{"compound": "Fe2ZrC", "space_group": "Fm-3m, cubic", "system": "constrained to the TiFe2C lattice", "method": "GGA-PBEsol", "net magnetic moment μ [μB per atom]": 0.00}
{"compound": "vanadium(III) chloride", "system": "atomically thin sheet, +3% in-plane biaxial strain", "method": "GGA-PBEsol", "net magnetic moment μ [μB per atom]": 0.50}
{"compound": "L12 MnZn3", "space_group": "Pm-3m", "system": "on the lattice of TiZn3", "method": "DFT-LDA", "net magnetic moment μ [μB per atom]": 0.65}
{"compound": "Bi2RuFeO6", "space_group": "R3", "system": "-3.6% biaxial strain in the (0001) plane", "method": "WC", "net magnetic moment μ [μB per atom]": 0.40}
{"compound": "AuCo3", "space_group": "Pm-3m, cubic", "system": "+4.5% axial strain in the [111] direction", "method": "vdW-DF-C09", "net magnetic moment μ [μB per atom]": 1.27}
{"compound": "Mn3Ge", "space_group": "Pm-3m, cubic", "experiment": "Mn3Ge (D0_22, I4/mmm): saturation moment per atom = 0.23 μB (298 K, composition Mn3.4Ge)", "method": "GGA-PBEsol", "net magnetic moment μ [μB per atom]": 1.26}
{"compound": "CoSn", "space_group": "P63/mmc", "method": "r2SCAN meta-GGA", "net magnetic moment μ [μB per atom]": 0.51}
{"compound": "Al2GaMn2Ge", "space_group": "P4mm, tetragonal", "system": "+0.8% biaxial strain parallel to (001)", "method": "GGA-PBE", "net magnetic moment μ [μB per atom]": 0.64}
{"compound": "Co2RhRu", "space_group": "P3m1, trigonal", "system": "+0.75% biaxial strain parallel to (0001)", "method": "GGA-PBE", "net magnetic moment μ [μB per atom]": 0.79}
{"compound": "ZnCoPb2S4", "space_group": "P4/mmm, tetragonal", "method": "GGA-PBEsol", "remark": "doubtful", "net magnetic moment μ [μB per atom]": 0.20}
{"compound": "MnMgSe2", "space_group": "I41/amd, tetragonal", "method": "r²SCAN+rVV10", "net magnetic moment μ [μB per atom]": 0.00}
{"compound": "SnCo2Y6", "space_group": "Immm, orthorhombic", "method": "GGA-PBE", "net magnetic moment μ [μB per atom]": 0.00}
{"compound": "Pt3Mn", "space_group": "P4/mmm, tetragonal", "system": "constrained to the MnZn3 lattice", "experiment": "unstrained Pt3Mn (Pm-3m): saturation moment per atom = 1.01 μB", "method": "GGA-PBE", "net magnetic moment μ [μB per atom]": 0.00}
{"compound": "Fe3Mn3HfSiGe5", "space_group": "P2, monoclinic", "system": "+1.6% biaxial strain parallel to (100)", "method": "r2SCAN meta-GGA", "net magnetic moment μ [μB per atom]": 1.02}
{"compound": "nickel", "space_group": "Fm-3m, cubic", "experiment": "saturation moment per atom = 0.606 μB (extrapolated to 0 K)", "method": "GGA-PBEsol", "net magnetic moment μ [μB per atom]": 0.62}
{"compound": "NiPdCo", "space_group": "P3m1, trigonal", "method": "GGA-PBEsol", "net magnetic moment μ [μB per atom]": 0.92}
{"compound": "MoFeB2", "space_group": "I41md", "method": "GGA-PBEsol", "net magnetic moment μ [μB per atom]": 0.44}
{"compound": "Al2MnB6", "space_group": "R-3m, rhombohedral", "method": "DFT-LDA", "net magnetic moment μ [μB per atom]": 0.11}
{"compound": "NiSnO3", "space_group": "R-3", "method": "PBEsol+U", "net magnetic moment μ [μB per atom]": 0.00}
{"compound": "SnInNi6", "space_group": "P4/mmm, tetragonal", "method": "revPBE", "net magnetic moment μ [μB per atom]": 0.10}
{"compound": "Al7Ni2Y3", "space_group": "R-3m, rhombohedral", "method": "GGA-PBE", "net magnetic moment μ [μB per atom]": 0.00}
{"compound": "hexagonal iron germanide", "space_group": "P6/mmm, hexagonal", "system": "FM", "experiment": "FeGe (B20, P213): saturation moment per atom = 0.5 μB (bulk, field-saturated helimagnet)", "method": "TPSS", "net magnetic moment μ [μB per atom]": 0.69}
{"compound": "NaMoCs2F6", "space_group": "Fm-3m, cubic", "system": "+1.2% biaxial strain parallel to (111)", "method": "optB86b-vdW", "net magnetic moment μ [μB per atom]": 0.30}
{"compound": "cuprous chromite", "space_group": "C2/m, monoclinic", "system": "at p = 5 GPa", "method": "GGA-PBEsol", "net magnetic moment μ [μB per atom]": 0.00}